Computed values

Task: estimate the GGA-PBEsol result for CdPtSn₂O₆ (cadmium platinum tin oxide) (space group #65) (external pressure of 1.5 GPa) (remark: without LO-TO splitting).
Answer: top zone-centre optical mode 713 cm^-1

Q: What does PET-OMat-S (machine-learned potential) give for half-Heusler HfRhAs (space group F-43m) (remark: without LO-TO splitting)?
A: The top zone-centre optical mode is 200 cm^-1.

Q: What does LDA give for BaO (space group P63/mmc) (remark: without LO-TO splitting)?
A: The top zone-centre optical mode is 278 cm^-1.
As measured, BaO (Fm-3m) has a highest zone-centre phonon of 146 cm⁻¹ (infrared TO mode).

Q: What does MACE-MPA-0 (machine-learned potential) give for ZrAlSiN (space group #186) (remark: doubtful: it relaxed to a cell whose proportions differ from the given one's by over 8%; without LO-TO splitting)?
A: The top zone-centre optical mode is 421 cm^-1.

Q: What does r²SCAN give for Ag₂KAsCl₆ (space group #148) (remark: without LO-TO splitting)?
A: The top zone-centre optical mode is 255 cm^-1.

Q: What does PET-OMat-S (machine-learned potential) give for CoCu5 (space group Cmmm) (remark: without LO-TO splitting)?
A: The top zone-centre optical mode is 255 cm^-1.

Q: What does LDA+U give for HfK₂TeO₆ (space group #225) (remark: without LO-TO splitting)?
A: The top zone-centre optical mode is 858 cm^-1.

Task: estimate the PET-OMat-S (machine-learned potential) result for the Pt-Al compound Pt₂Al₃ (space group #139) (fixed Co₂Al₃ cell) (remark: without LO-TO splitting).
Answer: top zone-centre optical mode 446 cm^-1

Task: estimate the BEEF-vdW result for CdHgSe2 (space group P4/mmm) (remark: without LO-TO splitting).
Answer: top zone-centre optical mode 143 cm^-1

Q: What does GGA-PBEsol give for Sn₃P₄ (tin phosphide) (space group #215) (remark: without LO-TO splitting)?
A: The top zone-centre optical mode is 307 cm^-1.

Task: estimate the GGA-PBEsol result for the Ti-Ta-Ni compound Ti₂TaNi (space group #123) (fixed Ti₂MoNi cell) (remark: without LO-TO splitting).
Answer: top zone-centre optical mode 306 cm^-1

Task: estimate the GGA-PBEsol result for the Sc-Zr-Ga compound ScZrGa (space group #107) (remark: without LO-TO splitting).
Answer: top zone-centre optical mode 227 cm^-1

Task: estimate the r²SCAN result for Mg3ZnSe4 (space group R-3m) (remark: without LO-TO splitting).
Answer: top zone-centre optical mode 332 cm^-1

Task: estimate the r2SCAN+D3(BJ) result for NaRbTeCl₆ (space group #149) (-2.4% uniaxial strain parallel to [11̄00]) (remark: without LO-TO splitting).
Answer: top zone-centre optical mode 282 cm^-1

Q: What does HSE give for BaIn2Ga2 (space group I4/mmm) (+3.6% biaxial strain in the (110) plane) (remark: without LO-TO splitting)?
A: The top zone-centre optical mode is 182 cm^-1.

Task: estimate the r²SCAN result for SnHgAg₂S₃Se (space group #8) (+1% uniaxial strain parallel to [010]) (remark: without LO-TO splitting).
Answer: top zone-centre optical mode 328 cm^-1